CoCu (space group C2/m) by PET-OMat-S (machine-learned potential) -> average volume per atom 11.4 A^3/atom
L12 Mg$_3$Sn by revPBE -> average volume per atom 23.1 A^3/atom
AuCu$_2$Sn$_3$ (space group Cm), under biaxial strain of +1.5% in the (001) plane, other dimensions fixed by DFT-r2SCAN -> mean NN distance 2.637 Å, smallest first-neighbour distance of copper 2.521 Å, longest Cu–X distance (X = first-shell neighbor) 2.897 Å
S$_3$SeSnV (space group P3m1), pressure: 6 GPa by PBE+D3(BJ) -> density of states N(E) averaged over approximately E$_F$ ± 0.2 eV 0.448 states/eV per atom, spin polarization around the Fermi energy -45.81 %, maximum local spin moment 0.444 Bohr magnetons
MnNi (space group R$\bar{3}$m), lattice parameters set to MoNi values by DFT-PBEsol -> mean Fermi velocity ⟨v$_F$⟩ 2.712 10⁵ m/s, spin polarization around the Fermi energy -29.50 %, maximum local spin moment 3.195 Bohr magnetons
TaGe2 (space group P6222), +1.5% biaxial strain in the (0001) plane by DFT-PBEsol -> average volume per atom 16.2 A^3/atom [experiment: unstrained TaGe2 (P6222): volume 15.79 Å³/atom (diffraction)]
ordered Ba$_{0.5}$Ca$_{0.5}$TiO$_3$ (space group Fm$\bar{3}$m), lattice parameters set to BaSrTi$_2$O$_6$ values by BLYP -> calculated lowest direct bandgap 1.702 eV
Mo$_2$NiSi$_4$Ti (space group Pm), -2% uniaxial deformation along [100] by DFT-PBE -> unit-cell edge length a 4.672 Å, b-axis lattice constant 4.345 Å, c lattice constant 5.455 Å, calculated density 6.217 g/cm³, mean NN distance 2.411 Å, smallest first-neighbour distance of nickel 2.298 Å
BaK$_2$Si$_4$ (space group Ima2), +1.6% uniaxial deformation along [010] by DFT-PBE -> longest Si–X distance (X = first-shell neighbor) 2.469 Å, mean ε$_{trans}$ -0.541 %
ordered ZrSe$_{0.5}$S$_{0.5}$ (space group Imm2) by PET-MAD-S 1.6 (machine-learned potential) -> G$_H$ 80.84 GPa, Young's modulus (Voigt–Reuss–Hill average) 198.6 GPa, Poisson's ratio from the Hill-averaged bulk and shear moduli 0.228, longitudinal sound velocity v$_l$ (polycrystalline) 6.013 km/s, aggregate shear-wave velocity V$_S$ 3.569 km/s, Debye temperature derived from elastic moduli 439.4 K
berlinite-type GaO$_4$P, -1.2% (0001) biaxial strain by DFT-PBE -> CBM effective mass 0.51 m₀
Ag$_5$Cl$_2$N (space group R$\bar{3}$m) by DFT-PBEsol -> calculated density 6.971 g/cm³, mean NN distance 2.482 Å, unit-cell edge length a 3.992 Å, c lattice constant 32.32 Å, average Cl-site bond length (7 nearest neighbors) 2.843 Å
wurtzite MgSe by DFT-HSE06 -> calculated energy band gap 3.65 eV [experiment: MgSe (zincblende, F-43m): band gap 4.0 eV]
ordered Sn$_{0.375}$Si$_{0.125}$Ge$_{0.5}$ (space group Cm), under biaxial strain of +1% in the (001) plane, other dimensions fixed by GFN1-xTB (tight binding) -> energy difference ΔE with respect to the unstrained lattice 2.395 meV per atom, mean biaxial stress (tension positive) 1.395 GPa
HfZrO4 (space group I41/a) by HSE06@PBE -> calculated lowest direct bandgap 6.324 eV
cubic LaMnO$_3$, pressure: 9 GPa by DFT (LDA) -> density of states N(E) averaged over approximately E$_F$ ± 0.2 eV 0.275 states/eV per atom, spin polarization around the Fermi energy -24.82 %, maximum local spin moment 2.858 Bohr magnetons [experiment: LaMnO3 (orthorhombic, Pnma) at ambient pressure: ordered moment 3.7 μB (for Mn, 4.2 K)]
CdHgTe2 (space group P3m1), -1.2% uniaxial strain along [1-100] by Stillinger-Weber (force field) -> energy difference ΔE with respect to the unstrained lattice 0.723 meV per atom, uniaxial tensile stress (negative in compression) -0.576 GPa
Ti5Cr2Cu21 (space group P-3m1) by DFT-PBE -> average volume per atom 13.3 A^3/atom
ordered TiNiGe$_{0.5}$Si$_{0.5}$ (space group P2$_1$/m) by PET-OMat-S (machine-learned potential) -> average volume per atom 13.6 A^3/atom
AlMg (space group P2/m), -0.5% uniaxial deformation along [001] by MEAM (force field) -> average volume per atom 19.8 A^3/atom
ordered Ge$_{0.25}$Sn$_{0.75}$O (space group P4/mmm) by DFT-PBE -> average volume per atom 16.2 A^3/atom
Cs$_2$I$_6$MnNi (space group P$\bar{3}$m1), uniaxial ε_[1$\bar{1}$00] = -3.6%, ε$_⊥$ = 0 by PET-OMat-S (machine-learned potential) -> energy difference ΔE with respect to the unstrained lattice 3.178 meV per atom, uniaxial tensile stress (negative in compression) -0.784 GPa
O$_8$Ta$_2$TiY (space group C2) by DFT-PBE -> lowest Γ-point phonon frequency excluding acoustic modes (imaginary reported as negative) 88.32 cm-1
Bi$_3$SSbSeTe$_4$, two-dimensional structure by PBE+D3 (remark: doubtful) -> E$_{vac}$ − E$_{VBM}$ 5.31 eV